Formula; Space group; Theory; Remark; Result; experiment
Ge(SeO3)2; Pa-3; HSE06 hybrid DFT; -; "calculated lowest direct bandgap 5.31 eV; calculated band gap with SOC 5.24 eV"; Ge(SeO3)2 (P21/c): band gap = 5.27 eV (powder, optical diffuse reflectance)
CaCoSc2SbI4; R3m; r2SCANh; -; "calculated lowest direct bandgap 1.65 eV; calculated band gap with SOC 1.37 eV; density ρ 4.67 g/cm³; decomposition energy ΔEd (compound minus competing phases) 39 meV atom⁻¹"; -
BaAgCuTe2; Pnma; HSE06+D3; -; "calculated lowest direct bandgap 1.36 eV; calculated band gap with SOC 1.18 eV; density ρ 7.10 g/cm³; decomposition energy ΔEd (compound minus competing phases) 3 meV atom⁻¹"; -
GdAg8Hg15ZnB7Se32; P1; HSE06 hybrid DFT; -; calculated lowest direct bandgap 1.14 eV; -
Li2Zn3Sn2S8; P-4; HSE06 hybrid DFT; -; "calculated lowest direct bandgap 2.75 eV; calculated band gap with SOC 2.72 eV"; -
Nd2CuInS5; Pnma; HSE06 hybrid DFT; 4f levels left out; "calculated lowest direct bandgap 1.89 eV; calculated band gap with SOC 1.86 eV"; -
Na2BiNbO6; R3; HSE06 hybrid DFT; -; calculated lowest direct bandgap 2.96 eV; -
Ba2Pb2As2O; R-3m; HSE06 hybrid DFT; -; calculated lowest direct bandgap 1.03 eV; -
ZnTiN2; Cm; HSE06 hybrid DFT; -; calculated lowest direct bandgap 3.25 eV; -
K12Hg2AsTe5; R-3m; HSE06 hybrid DFT; -; calculated lowest direct bandgap 1.83 eV; -
InSbO3; R-3; HSE06 hybrid DFT; -; calculated lowest direct bandgap 4.18 eV; -
Li2BaSrP2; Pnnm; HSE06 hybrid DFT; -; "calculated lowest direct bandgap 1.88 eV; calculated band gap with SOC 1.84 eV; density ρ 3.50 g/cm³; decomposition energy ΔEd (compound minus competing phases) 11 meV atom⁻¹"; -
V2O5; C2; HSE06 hybrid DFT; -; "calculated lowest direct bandgap 2.80 eV; density ρ 2.44 g/cm³; decomposition energy ΔEd (compound minus competing phases) -39 meV atom⁻¹"; V2O5 (Pmmn): smallest direct gap = 2.3 eV (powder, diffuse reflectance), density = 3.357 g/cm³
Si3As4; P-43m; HSE06 hybrid DFT; -; "calculated lowest direct bandgap 1.01 eV; calculated band gap with SOC 0.90 eV; density ρ 4.24 g/cm³; decomposition energy ΔEd (compound minus competing phases) 80 meV atom⁻¹"; -
CaO; I4/m; HSE06 hybrid DFT; -; calculated lowest direct bandgap 4.27 eV; CaO (NaCl structure, Fm-3m): smallest direct gap = 6.88 eV (2 K, at X)
MgGa2SiAs4; I-42m; HSE06 hybrid DFT; -; "calculated lowest direct bandgap 1.53 eV; calculated band gap with SOC 1.45 eV; density ρ 4.40 g/cm³; decomposition energy ΔEd (compound minus competing phases) 14 meV atom⁻¹"; -
AsSeF; P21/c; HSE06 hybrid DFT; -; "calculated lowest direct bandgap 2.64 eV; calculated band gap with SOC 2.32 eV"; -
BiScO4; P2/c; HSE06 hybrid DFT; -; calculated lowest direct bandgap 2.61 eV; -
MgRh2S4; Fd-3m; HSE06 hybrid DFT; -; "calculated lowest direct bandgap 2.22 eV; calculated band gap with SOC 2.15 eV"; -
Y2O2(SO4); C2/c; HSE06 hybrid DFT; -; "calculated lowest direct bandgap 7.07 eV; calculated band gap with SOC 7.00 eV"; -
RbNaIn2O4; R-3m; HSE06 hybrid DFT; -; "calculated lowest direct bandgap 3.67 eV; calculated band gap with SOC 3.65 eV"; -
Cs8Li5Cu3Te8; P222; HSE06+D3; -; "calculated lowest direct bandgap 2.27 eV; calculated band gap with SOC 1.93 eV; density ρ 5.18 g/cm³; decomposition energy ΔEd (compound minus competing phases) 22 meV atom⁻¹"; -
CdBe4Te5; I-4m2; HSE06 hybrid DFT; -; "calculated lowest direct bandgap 2.48 eV; calculated band gap with SOC 2.20 eV"; -
In3SbO7; P-1; HSEsol; -; "calculated lowest direct bandgap 2.91 eV; calculated band gap with SOC 2.76 eV; density ρ 7.35 g/cm³; decomposition energy ΔEd (compound minus competing phases) 67 meV atom⁻¹"; -
Sc4N3H3; P-3m1; HSE06 hybrid DFT; -; calculated lowest direct bandgap 1.04 eV; -
MnTaTe; F-43m; HSE06 hybrid DFT; -; "calculated lowest direct bandgap 1.48 eV; calculated band gap with SOC 1.02 eV"; -
TlAc3O6; R-3; HSE06 hybrid DFT; -; "calculated lowest direct bandgap 3.18 eV; calculated band gap with SOC 3.00 eV"; -
Ge2S3F; R3; HSE06 hybrid DFT; -; calculated lowest direct bandgap 1.02 eV; -
IrSiS; P21/c; HSE06 hybrid DFT; -; calculated lowest direct bandgap 1.94 eV; -
Ta7Te4Se9; R3; r2SCAN meta-GGA; -; "calculated lowest direct bandgap 0.14 eV; calculated band gap with SOC 0.00 eV"; -
BiVO4; P21/m; HSE06 hybrid DFT; -; calculated lowest direct bandgap 4.17 eV; -
Na3Ga3Te2O12; Ia-3d; HSE06 hybrid DFT; -; calculated lowest direct bandgap 4.00 eV; -